Computed values

Li2BeZnAs2 (P-4m2)
functional: r2SCAN
electronic permittivity: 8.96
lowest optical vibration at Γ: 79 cm⁻¹
highest vibration at Γ, with the longitudinal shift: 425 cm⁻¹
lowest polar vibration: 79 cm⁻¹
static birefringence: 1.32

CuLaTe2 (P3m1, #156)
functional: r2SCAN
electronic permittivity: 10.51

MgInCl3 (R-3c)
functional: r2SCAN
electronic permittivity: 3.87

ordered Ga0.5Al0.5F3 (Imma, #74)
functional: r2SCAN
electronic permittivity: 1.77

Ga2BeTe4 (I-4, #82)
functional: r2SCAN
electronic permittivity: 8.97

NbAuK2O4 (Amm2, #38)
functional: r2SCAN
electronic permittivity: 4.85

sodium orthovanadate (Na3VO4) (Pmn21, #31)
functional: r2SCAN
electronic permittivity: 2.55
lowest optical vibration: 90 cm⁻¹
highest vibration at Γ, with the longitudinal shift: 904 cm⁻¹
polar coupling factor 1/ε∞ − 1/ε0: 0.191

WTaCsO6 (Cm, #8)
functional: r2SCAN
electronic permittivity: 4.16
lowest optical vibration: 57 cm⁻¹
highest vibration at Γ, with the longitudinal shift: 1013 cm⁻¹
width of negative permittivity between 770 and 1250 cm⁻¹: 47 cm⁻¹

cesium bromodiiodide (CsI2Br) (Pnma, #62)
functional: r2SCAN
electronic permittivity: 4.10

K3Be4P5O18 (C2, #5)
functional: r2SCAN
electronic permittivity: 2.29

GaBr2O6Cl (P21/m, #11)
functional: r2SCAN
electronic permittivity: 2.81
lowest optical vibration at Γ: 50 cm⁻¹
highest vibration at Γ, with the longitudinal shift: 848 cm⁻¹

K2Lu3O13P3 (P63/m, #176)
functional: r2SCAN
electronic permittivity: 3.02
lowest optical vibration at Γ: 79 cm⁻¹
highest vibration at Γ, with the longitudinal shift: 1184 cm⁻¹

gallium(II) sulfide (GaS) (C2/m, #12)
functional: r2SCAN
electronic permittivity: 6.27
lab value: GaS (hexagonal, P63/mmc): electronic permittivity 6.7 (in the basal plane)

tetragonal strontium stannate (I4/mcm, #140)
functional: r2SCAN
electronic permittivity: 3.96
lowest optical vibration at Γ: -73 cm⁻¹
highest vibration at Γ, with the longitudinal shift: 772 cm⁻¹

KF3 (I4/mcm)
functional: r2SCAN
electronic permittivity: 2.49

Ba3K3AsP2 (Imm2, #44)
functional: r2SCAN
electronic permittivity: 5.50

rhombohedral BaTiO3 (R3m)
functional: LDA
electronic permittivity: 6.24
lowest optical vibration at Γ: 158 cm⁻¹
highest vibration at Γ, with the longitudinal shift: 701 cm⁻¹
mean frequency of the polar vibrations: 167 cm⁻¹
lab value: BaTiO3 (tetragonal perovskite, P4mm): electronic permittivity 5.3 (single crystal, ellipsometry)

Zr4Li6S11 (C2/m, #12)
functional: r2SCAN
electronic permittivity: 6.78
lowest optical vibration at Γ: 41 cm⁻¹
highest vibration at Γ, with the longitudinal shift: 392 cm⁻¹
mean frequency of the polar vibrations: 127 cm⁻¹

orthorhombic MgB12C2
functional: r2SCAN
electronic permittivity: 7.40
lowest optical vibration at Γ: 146 cm⁻¹
highest vibration at Γ, with the longitudinal shift: 1241 cm⁻¹

LiRaCl3 (R-3c)
functional: PBEsol
electronic permittivity: 3.46
lowest optical vibration at Γ: 11 cm⁻¹
highest vibration at Γ, with the longitudinal shift: 342 cm⁻¹
mean frequency of the polar vibrations: 71 cm⁻¹

WTiNa2O6 (P31c, #159)
functional: HSE06
electronic permittivity: 3.65
lowest optical vibration at Γ: 42 cm⁻¹
highest vibration at Γ, with the longitudinal shift: 840 cm⁻¹

ZnNa2SiS4 (I-4, #82)
functional: r2SCAN
electronic permittivity: 4.10
lowest optical vibration at Γ: 80 cm⁻¹
highest vibration at Γ, with the longitudinal shift: 559 cm⁻¹
mean frequency of the polar vibrations: 126 cm⁻¹

K4Po3 (P63/mmc)
functional: r2SCAN
electronic permittivity: 4.76

Zr2ScO5Br (P21/m, #11)
functional: r2SCAN
electronic permittivity: 4.45